DFT results

According to r²SCAN, Pt_Ni (8-fold site) in Ti3Ni4 (space group R-3) (x_Pt = 12.5%) has a density of states within about 0.4 eV of the Fermi level of 0.814 states/eV per atom.
At the r²SCAN level, the (100) surface of SrAl4 (space group I4/mmm) (6.6 Å film) shows a density of states within about 0.2 eV of the Fermi level of 0.522 states/eV per atom.
At the PBE level, HfWTe8 (space group P422) shows a lattice constant a of 6.605 Å, a lattice constant c of 7.012 Å, a density of 7.508 g/cm³, a mean distance to the nearest neighbour of 2.870 Å and a shortest distance between two atoms of 2.860 Å.
At the RPBE level, neutral O_i in Ba2ScSbO6 (space group P4/mmm) (40-site supercell) shows a calculated widest gap near the Fermi level of 0.844 eV and a calculated gap between filled and empty levels of 0.844 eV. Measurements on undoped Ba2ScSbO6 (Fm-3m) find a band gap of 4.2 eV (powder, diffuse reflectance).
At the PBE level, K4Sn5Si7P12 (space group Pm) shows a calculated band gap of 1.19 eV.
At the PBEsol level, La2AuAgAl6 (space group P4mm) shows a volume of 20.5 Å³/atom.
At the HSEsol level, a thin (11-20)-oriented layer of Y2ScAlO6 (~8 Å thick, outermost O replaced by S) shows an ionization potential of 7.97 eV.
At the HSE06@PBE level, a (110) slab of zinc-blende SiGe (space group F-43m) (H-terminated 5.9 Å slab) shows an ionization potential of 5.03 eV.
At the PBEsol level, a (110) slab of ZB GaAs (16.0 Å thick layer) shows an electron affinity of 4.09 eV. Experimentally, it has an electron affinity of 4.07 eV (single crystal, (110) face, photoelectric threshold minus gap).
At the PBE level, GaInAsSb (space group R3m) shows a volume of 30.1 Å³/atom.
According to PBE, Li2Al2SeS3 (space group Pm) has a bulk modulus of 34 GPa.
According to HSE06, N_O (site 4 of 4) in MgCuO2 (space group P21/m) (x_N = 12.5%) (remark: doubtful: a missing or small moment may come from starting with too little spin, or none) has a calculated widest gap near the Fermi level of 0.533 eV, a calculated gap between filled and empty levels of 0.000 eV, a net spin moment of the cell of 1 μB and a largest spin moment on one atom of 0.726 μB.